First-principles data

LaBiO2Cl2 (P2_1/m, no. 11) by r2SCANh => theoretical energy gap 5.06 eV
Rb2NiAs2 (Cmcm, no. 63) by GGA-PBE => heat of formation -0.40 eV atom⁻¹
Gd3ScS6 (Pmn21) by GGA-PBE => atomic volume 21.2 A^3/atom
double perovskite Ba2ScTaO6 (Fm-3m, no. 225) by GGA-PBEsol => theoretical energy gap 3.11 eV; vs lab value: band gap 4.66 eV (powder, diffuse reflectance)
vacancy-ordered double perovskite Rb2SnBr6 (Fm-3m) by HSE => theoretical energy gap 2.08 eV
D03 Fe3Ni by r²SCAN => magnetic moment per atom 2.35 μB/atom
LiPbGaF6 (P312, no. 149) by r2SCANh => magnetic moment per atom 0.00 μB/atom
Y3Ni3BiSb2 (Imm2, no. 44) by r²SCAN => atomic volume 21.5 A^3/atom
MgV3O4 (R3m) by r2SCAN+U => E(lowest non-FM order) − E(FM) -426 meV per magnetic atom
YAuAl (P-6m2, no. 187) by r²SCAN => atomic volume 21.1 A^3/atom
Mn9Al (P2_1, no. 4) by r²SCAN => heat of formation -0.05 eV atom⁻¹
AcCuMgS3 (P21/m) by HSEsol => heat of formation -1.65 eV atom⁻¹
PdPtB (Fdd2, no. 43) by r²SCAN => heat of formation -0.29 eV atom⁻¹
TlFeF6 (R-3) by HSE => theoretical lowest direct bandgap 4.42 eV, calculated density 5.04 g/cm³
In2Ti3TeO12 (Cmm2, no. 35) by r²SCAN => heat of formation -2.40 eV atom⁻¹
DyBO3 (P212121) by GGA-PBE => heat of formation -3.02 eV atom⁻¹
Gd6CoCl10 (P-1, no. 2) by r2SCAN+rVV10 => heat of formation -2.17 eV atom⁻¹
Li3Ni2MnO6 (C2/m, no. 12) by r²SCAN => magnetic moment per atom 0.00 μB/atom
Ni5O6 (P4/mmm, no. 123) by r2SCAN+U => magnetic moment per atom 0.00 μB/atom
CrTi2VO8 (Cmmm, no. 65) by r²SCAN => calculated density 4.48 g/cm³, signed distance to the hull of all other phases (positive above) 47 meV per atom, cohesive energy E_c 6.22 eV atom⁻¹
Bi3O3SF (P4/nmm, no. 129) by r2SCAN+rVV10 => magnetic moment per atom 0.00 μB/atom
Li3Mn2Sb3O12 (P1, no. 1) by r2SCAN+U (remark: the magnetic order is undecided) => magnetic moment per atom 0.10 μB/atom
PbCuO2 (Imma) by r2SCAN+rVV10 => heat of formation -1.01 eV atom⁻¹
mäkinenite (nickel monoselenide) by GGA-PBE => bulk elastic modulus 102 GPa
YbOCl (ytterbium oxide chloride) (P4/nmm, no. 129) by the free ion's multiplets => effective magnetic moment of the free f ion at 300 K 4.5 Bohr magnetons
Na2BaSnS4 (I-42d, no. 122) by r2SCAN+rVV10 => calculated density 3.54 g/cm³, signed distance to the hull of all other phases (positive above) -16 meV per atom, cohesive energy E_c 3.95 eV atom⁻¹; vs lab value: density 3.498 g/cm³ (tetragonal, single crystal, calculated from X-ray cell)
Ba4La2Ni3O10 (Fmmm) by r2SCAN+U => calculated density 6.33 g/cm³, signed distance to the hull of all other phases (positive above) 64 meV per atom
CaZr2H7 (I4_1md, no. 109) by r²SCAN => magnetic moment per atom 0.00 μB/atom
PuSbTe (P4/nmm, no. 129) by r2SCAN+rVV10 => heat of formation -1.14 eV atom⁻¹
KAuSe2 (Pmmm, no. 47) by r²SCAN => magnetic moment per atom 0.00 μB/atom
CsReCl4 (C2/c, no. 15) by r2SCAN+rVV10 => signed distance to the hull of all other phases (positive above) 266 meV per atom
BaTeO3 (barium tellurite) (R3m, no. 160) by r2SCAN+rVV10 => calculated density 6.12 g/cm³, signed distance to the hull of all other phases (positive above) 97 meV per atom, cohesive energy E_c 4.71 eV atom⁻¹